Simulation summary

| formula | symmetry | case | lab value | functional | result |
|---|---|---|---|---|---|
| wurtzite AlN | P6₃mc | - | volume 10.43 Å³/atom (diffraction) | AM05 | mean atomic volume 10.5 Å³/atom |
| rock-salt CaO | Fm-3m | at 12 GPa | CaO (NaCl type, Fm-3m) at ambient pressure: smallest direct gap 6.88 eV (single crystal, 2 K, direct gap at X point) | PBE0@PBE | calculated smallest direct gap 6.691 eV |